Task: estimate the HISS result for ZrIrCoAl (F-43m).
Answer: lowest optical phonon frequency at Γ (imaginary shown as negative) 169.5 1/cm

Task: estimate the AM05 result for LuInOS (Cmme).
Answer: D(E) averaged from about 0.2 eV below to about 0.2 eV above EF 0.280 states/eV per atom

Task: estimate the DFT (r2SCAN) result for TiSnTe4 (P2221) (remark: without LO-TO splitting).
Answer: ω_max(Γ) 275 1/cm

Q: What does GFN1-xTB (tight binding) give for ordered Sn0.0625Ge0.75Si0.1875 (P3m1)?
A: The modulus of rigidity (Hill average) is 28.89 GPa, the Young's modulus E in the Hill approximation is 75.49 GPa, the C11 is 105.3 GPa, the C12 is 51.22 GPa, the C13 is 37.31 GPa and the C33 is 123.2 GPa.

Task: estimate the HLE16 result for CdZrSeO6 (P312).
Answer: CBM effective mass 0.56 m₀

Q: What does DFT (r2SCAN) give for WMoRu3Ir3 (Amm2)?
A: The cell length a is 4.362 angstrom, the b-axis lattice constant is 5.479 angstrom, the c lattice constant is 9.495 angstrom, the theoretical density is 16.97 g/cm³ and the mean nearest-neighbour (NN) spacing is 2.688 angstrom.

Task: estimate the DFT (r2SCAN) result for BaGeS2 (Pm).
Answer: mean Ge-site bond distance (CN = 3) 2.436 angstrom

Task: estimate the hybrid DFT (HSE06) result for hP12-WB2.
Answer: cell volume per atom 9 Å3/atom
When WB2 (P63/mmc) is measured, the volume is 8.91 Å³/atom (diffraction).

Q: What does DFT (r2SCAN) give for In3BP3As (R3m)?
A: The cell volume per atom is 23 Å3/atom.

Task: estimate the DFT-PBEsol result for YPt2Au3 (Imm2) (remark: without LO-TO splitting).
Answer: ω_max(Γ) 253 1/cm

Q: What does hybrid DFT (HSE06) give for Sn3O4 (Pbam) (lattice parameters set to Pb3O4 values)?
A: The calculated band gap Eg is 1.5 eV.
When unstrained Sn3O4 (phase not stated) is measured, the band gap is 2.9 eV (approximate value).

Q: What does DFT-PBEsol give for WAlO4 (C2/m) ((001) in-plane biaxial strain of +1%)?
A: The lowest optical phonon frequency at Γ (imaginary shown as negative) is 150.4 1/cm.